DFT results

Hf₄Nb₄ZnIn (Cmmm); r2SCAN; V/N 19.6 A^3/atom
ordered In₀.₆Al₀.₄Sb (I4̄m2); r2SCAN; V/N 32.8 A^3/atom
Ag₃TaSSe₃ (R3m); r2SCAN; V/N 29.6 A^3/atom
Mg₆NiPtPd₄ (I4/mmm), [001] axis strained uniaxially by +0.8%; r2SCAN; V/N 15.4 A^3/atom
Zr₃AuN (Pm3̄m); r2SCAN; V/N 17.6 A^3/atom
Cs₂Al₂As₂S (C2/m); PBEsol; V/N 28.7 A^3/atom
ZrTaSe₂Te₂ (P3m1); LDA; V/N 23.8 A^3/atom
L12 VPd₃, (111) plane strained biaxially by +0.8%; SevenNet-0 (machine-learned potential) (remark: not the ground state); V/N 15.0 A^3/atom [lab value: unstrained VPd3 (I4/mmm): volume 14.34 Å³/atom (diffraction)]
Ag₂CdSiSe₃Te (Cm), (100) plane strained biaxially by -1.5%; r2SCAN; V/N 26.6 A^3/atom
ordered Mg₀.₅Cd₀.₅O (R3̄m); PBEsol; V/N 11.1 A^3/atom
VPd2 (Immm); HSE06; V/N 14.0 A^3/atom [lab value: volume 14.18 Å³/atom (diffraction)]
Ba₂V₃O₉ (P2₁), [001] axis strained uniaxially by +0.75%; r2SCAN+D3(BJ)-ATM; V/N 14.7 A^3/atom [lab value: unstrained Ba2V3O9 (P21): volume 14.70 Å³/atom (diffraction)]
NaCuHgHfSSe₃ (P1); PBEsol0; V/N 25.7 A^3/atom
In₂Al₅P₃As₄ (R3m); r2SCAN; V/N 23.3 A^3/atom
RuPdAs (F-43m); r2SCAN+rVV10; V/N 15.7 A^3/atom
CdZn3S3Te (P3m1), at 2 GPa; Stillinger-Weber (force field); V/N 22.8 A^3/atom
wurtzite cadmium oxide (P6₃mc); SevenNet-0+D3(BJ) (machine-learned potential); V/N 16.6 A^3/atom [lab value: CdO (Fm-3m): volume 12.94 Å³/atom (diffraction)]
Mg₂CdZnSe₄ (I4̄2m); PET-OMAD-S+D3(BJ) (machine-learned potential); V/N 24.8 A^3/atom
copper gallium diselenide (P3m1); OFR2; V/N 21.7 A^3/atom [lab value: CuGaSe2 (I-42d): volume 21.76 Å³/atom (293 K, diffraction)]
hexagonal zirconium monoxide; PBEsol; V/N 12.6 A^3/atom [lab value: ZrO (Fm-3m): volume 12.33 Å³/atom (diffraction)]
Sr₂CdAgIn₂ (Cm); N12; V/N 27.8 A^3/atom
Cs₂AgTlF₆ (Fm3̄m); PBEsol; V/N 18.9 A^3/atom
scandium digermanide (Cmcm), (001) plane strained biaxially by +2%; HSE06; V/N 18.8 A^3/atom
YScIn2N4 (I-4m2), +1.5% biaxial strain in the (001) plane; r2SCAN; V/N 13.2 A^3/atom
scheelite-type strontium molybdate; PET-MAD-S 1.6 (machine-learned potential); V/N 14.6 A^3/atom [lab value: volume 14.59 Å³/atom (diffraction)]
scandium niobate (Cmc2₁), (001) plane strained biaxially by +2.4%; r2SCAN; V/N 13.1 A^3/atom
Ca₂LaNbO₆ (C2/m); PBEsol; V/N 14.0 A^3/atom
6H-SiC (P63mc), at 7.5 GPa; PBEsol; V/N 10.0 A^3/atom [lab value: SiC (6-layer polytype, P63mc) at ambient pressure: volume 10.36 Å³/atom (diffraction)]
Ti₃Sb (Pm3̄n); HISS; V/N 17.3 A^3/atom [lab value: volume 17.76 Å³/atom (diffraction)]
TiNb2Al9 (Fmmm); r2SCAN; V/N 15.7 A^3/atom
VIr (I41/amd); r2SCAN-L; V/N 13.9 A^3/atom [lab value: VIr (P4/mmm): volume 14.00 Å³/atom (diffraction)]
BaTiTa₂O₈ (P3̄m1); r2SCAN+rVV10; V/N 16.7 A^3/atom